Calculated properties

hexagonal ErGa₂ in P6/mmm, biaxial ε_∥ = -1%, (101̄0) plane / PBEsol / lattice parameter c 3.493 Å / density ρ 8.864 g/cm3 / mean nearest-neighbour distance 2.691 Å / shortest Ga–neighbor distance in the first coordination shell 2.509 Å / longest Ga–neighbour distance in the first coordination sphere 2.531 Å / lattice strain Δd/d_0 of the (101̄0) planes 0.520 % [experimental value: unstrained ErGa2 (P6/mmm): a = 4.23, c = 4 Å (diffraction)]
CuPt-ordered InAs₀.₅Sb₀.₅, biaxial ε_∥ = -1%, (101̄0) plane / PBEsol / lattice parameter c 21.66 Å / density ρ 5.701 g/cm3 / mean nearest-neighbour distance 2.674 Å / shortest In–neighbor distance in the first coordination shell 2.623 Å / longest In–neighbour distance in the first coordination sphere 2.806 Å / lattice strain Δd/d_0 of the (101̄0) planes 0.819 %
CuCrTe2 in P-4m2, +1% uniaxial strain along [100] / PBEsol / lattice parameter c 5.794 Å / density ρ 5.901 g/cm3 / mean nearest-neighbour distance 2.557 Å / shortest Cr–neighbor distance in the first coordination shell 2.593 Å / longest Cr–neighbour distance in the first coordination sphere 2.594 Å / average transverse strain -0.412 %
W4Se5Te3 in P3m1, -1.5% uniaxial strain along [1-100] / PBE+D3(BJ) / lattice parameter c 26.37 Å / density ρ 9.869 g/cm3 / mean nearest-neighbour distance 2.577 Å / shortest W–neighbor distance in the first coordination shell 2.532 Å / longest W–neighbour distance in the first coordination sphere 2.714 Å / average transverse strain 0.252 %
O1-NiO₂ in P3̄m1 / PBE+D3(BJ) (remark: doubtful) / lattice parameter c 4.394 Å
Ba2ZrTiO6 in P4/mmm, +1% biaxial strain in the (100) plane / PBEsol / lattice parameter c 8.222 Å / density ρ 6.082 g/cm3 / mean nearest-neighbour distance 2.181 Å / shortest O–neighbor distance in the first coordination shell 1.958 Å / longest O–neighbour distance in the first coordination sphere 2.153 Å / lattice strain Δd/d_0 of the (100) planes -0.570 %
tetragonal CoNiGeSi in P4mm, biaxial ε_∥ = -3%, (100) plane / PBEsol / lattice parameter c 4.635 Å / density ρ 7.710 g/cm3 / mean nearest-neighbour distance 2.292 Å / shortest Co–neighbor distance in the first coordination shell 2.315 Å / longest Co–neighbour distance in the first coordination sphere 2.690 Å / lattice strain Δd/d_0 of the (100) planes 5.053 %
tetragonal ordered Ba₀.₅Ca₀.₅TiO₃ in P4/mmm, +0.75% axial strain in the [100] direction / PBEsol / lattice parameter c 7.804 Å / density ρ 5.090 g/cm3 / mean nearest-neighbour distance 2.100 Å / shortest Ca–neighbor distance in the first coordination shell 2.683 Å / longest Ca–neighbour distance in the first coordination sphere 2.778 Å / average transverse strain -0.190 %
tetragonal ordered Sn₀.₅Ge₀.₅Se₀.₅Te₀.₅ in P4mm, +1.5% axial strain in the [100] direction / PBEsol / lattice parameter c 6.147 Å / density ρ 6.101 g/cm3 / mean nearest-neighbour distance 2.754 Å / shortest Te–neighbor distance in the first coordination shell 2.939 Å / longest Te–neighbour distance in the first coordination sphere 3.122 Å / average transverse strain -0.518 %
rhombohedral BePbAs₂ in R3m, -1.2% axial strain in the [112̄0] direction / PBE / lattice parameter c 20.33 Å / density ρ 6.342 g/cm3 / mean nearest-neighbour distance 2.425 Å / shortest Be–neighbor distance in the first coordination shell 2.315 Å / longest Be–neighbour distance in the first coordination sphere 2.369 Å / average transverse strain 0.272 %
hexagonal TiN in P6₃/mmc, +1% axial strain in the [112̄0] direction / PBEsol / lattice parameter c 10.48 Å / density ρ 5.319 g/cm3 / mean nearest-neighbour distance 2.118 Å / shortest N–neighbor distance in the first coordination shell 2.106 Å / longest N–neighbour distance in the first coordination sphere 2.161 Å / average transverse strain -0.185 % [experimental value: unstrained TiN (cubic (fcc), Fm-3m): density = 5.4 g/cm³]
orthorhombic ScPb₂NbO₆ in Pmm2, -0.8% axial strain in the [010] direction / r²SCAN (remark: doubtful) / lattice parameter c 4.313 Å / shortest Nb–neighbor distance in the first coordination shell 1.813 Å
YScInAlO6 in R3, -1.5% uniaxial strain along [1-100] / PBE / lattice parameter c 14.34 Å / density ρ 5.131 g/cm3 / mean nearest-neighbour distance 2.017 Å / shortest O–neighbor distance in the first coordination shell 1.949 Å / longest O–neighbour distance in the first coordination sphere 2.401 Å / average transverse strain 0.529 %
AuAlHf2O6 in Pmm2, at 5 GPa / PBEsol (remark: doubtful) / lattice parameter c 4.008 Å / ⟨d_NN⟩ (Hf site, 5-fold coordination) 2.009 Å
tetragonal Sr₂ZrRuO₆ in I4/m / PBEsol (remark: doubtful) / lattice parameter c 8.061 Å / ⟨d_NN⟩ (Zr site, 6-fold coordination) 2.060 Å
tetragonal TiTaNbCo₉ in P4mm, biaxial ε_∥ = -1.6%, (100) plane / PBE / lattice parameter c 10.65 Å / density ρ 10.17 g/cm3 / mean nearest-neighbour distance 2.503 Å / shortest Ta–neighbor distance in the first coordination shell 2.522 Å / longest Ta–neighbour distance in the first coordination sphere 2.577 Å / lattice strain Δd/d_0 of the (100) planes 1.576 %